First-principles data

BLaNiP in P4/nmm, tetragonal, (100) facet, 6.0 Å film
functional: DFT-PBEsol
D(E) averaged from about 0.2 eV below to about 0.2 eV above E$_F$: 0.577 states/eV per atom

Ge$_3$Mg$_8$Si in Pm$\bar{3}$m, cubic, neutral Si$_\text{Ge}$ defect, 24-atom cell, from the pure elements
functional: r2SCAN+D3(BJ)
ΔE$_f$: 0.46 eV

CGeSi$_3$Sn in Cm, monoclinic
functional: DFT-r2SCAN
mean bond length at the Ge site for 4-fold coordination: 2.339 Å
mean bond length at the C site for 4-fold coordination: 2.042 Å

gallium(II) sulfide in P$\bar{6}$m2, hexagonal, two-dimensional (2D) nanosheet, 1 layer
functional: HSE06@PBE
calculated E$_{gap}$: 3.33 eV
lab value: GaS (beta-GaS, hexagonal layered, P63/mmc): band gap = 2.44 eV (few layers, 10.3 nm, spectroscopic imaging ellipsometry)

Bi$_2$Se$_2$Te in C2/m, monoclinic, two-dimensional (2D) nanosheet, 1 layer
functional: PBE+D3(BJ)
E$_f$: -0.27 eV/atom

corundum-type indium oxide, (0001) facet, 9.8 Å film
functional: revPBE
VBM depth below vacuum: 6.11 eV
lab value: In2O3 (Ia-3): ionisation energy = 8.15 eV

As$_2$Ba$_2$O$_8$Pb in P1, triclinic
functional: DFT-PBEsol
mixing enthalpy with respect to C2 Pb$_3$As$_2$O$_8$ and C2 Ba$_3$As$_2$O$_8$: 2.572 meV/atom

O$_8$S$_2$V in R3, rhombohedral, neutral Va$_\text{O}$ defect (site 3 of 8), 33-atom cell
functional: DFT-PBE
maximum host-atom displacement: 1.408 Å